At the PET-OMat-S (machine-learned potential) level, Nb4TaVC2N4 (Cm) (+2% uniaxial strain along [100], other dimensions held) shows an energy difference ΔE with respect to the unstrained lattice of 7.447 meV/atom and a tension-positive uniaxial stress of 10.43 GPa.
At the GFN1-xTB (tight binding) level, BAs (P63/mmc) (remark: without LO-TO splitting) shows a highest phonon wavenumber at q = 0 (without LO–TO splitting) of 862 1/cm. In the lab, BAs (zinc blende, F-43m) shows a highest zone-centre phonon of 698 cm⁻¹ (single crystal, 294 K, Raman spectroscopy).
At the revPBE level, YAlO3 (R-3c) (remark: doubtful: it includes the strain energy of another functional's geometry) shows an energy per atom referenced to the I4/mcm structure of -20.23 meV/atom.
At the PBEsol level, Ta2O5 (Pmm2) (under uniaxial strain of -3.6% in the [010] direction) shows a directional harmonic mean hole mass ⟨1/mh*⟩⁻¹ of 1.842 mₑ, an energy difference ΔE with respect to the unstrained lattice of 13.31 meV/atom and a tension-positive uniaxial stress of -9.905 GPa.
At the rev-vdW-DF2 level, SrPd2Sb2 (I4/mmm) (using the SrPd2As2 cell parameters) shows a computed E_gap of 0.00 eV. As measured, unstrained SrPd2Sb2 (ThCr2Si2 type, I4/mmm) has a band gap of 0 eV (a metal, no gap).
According to optB88-vdW, ThCu2Sn2 (P4/nmm) has a DOS near EF (about ±0.2 eV) of 0.297 states/eV per atom.
According to PBE, Hf3MoC4 (Pm-3m) has a heat of formation of -0.68 eV per atom.
According to PBEsol, EuAu3 (Fm-3m) has a mean atomic volume of 20.3 Å^3/atom.
At the PBE level, rutile-type RuO2 (+2% equibiaxial strain in (001), other strain components zero) shows a DOS near EF (about ±0.2 eV) of 0.628 states/eV per atom.
According to PBEsol+D3(BJ), AgHF2 (R-3m) has an electron effective mass of 0.54 mₑ.
According to HSE06, defect chalcopyrite ZnIn2Se4 has a computed min. direct gap of 1.839 eV. When it is measured, the smallest direct gap is 1.82 eV (thiogallate, 300 K, optical).
At the HSE06@PBE level, lithium niobite (LiNbO2) (+2% equibiaxial strain in (11-20), other strain components zero) shows a computed E_gap of 2.23 eV.
At the PBEsol level, B3P2As (Cmc21) shows a mean atomic volume of 12.2 Å^3/atom.
According to LDA, Mn3Fe3SnGe (P-6m2) (at 2.5 GPa) has a DOS near EF (about ±0.2 eV) of 0.892 states/eV per atom, a near-EF spin polarization of 16.89 % and a highest spin magnetic moment among all atomic sites of 1.733 μB.
At the PBE level, CuAlCr4S8 (F-43m) ((001)-plane biaxial strain: +0.75%) shows a highest spin magnetic moment among all atomic sites of 2.674 μB, an energy difference ΔE with respect to the unstrained lattice of 0.879 meV/atom and a mean biaxial stress (tension positive) of 1.056 GPa. Experimentally, unstrained CuAlCr4S8 (F-43m) has an ordered moment of 2.2 μB (for Cr, 2 K, powder neutron diffraction).
According to LDA, AuInSe2 (I4/mcm) (remark: doubtful) has a DOS near EF (about ±0.2 eV) of 0.280 states/eV per atom.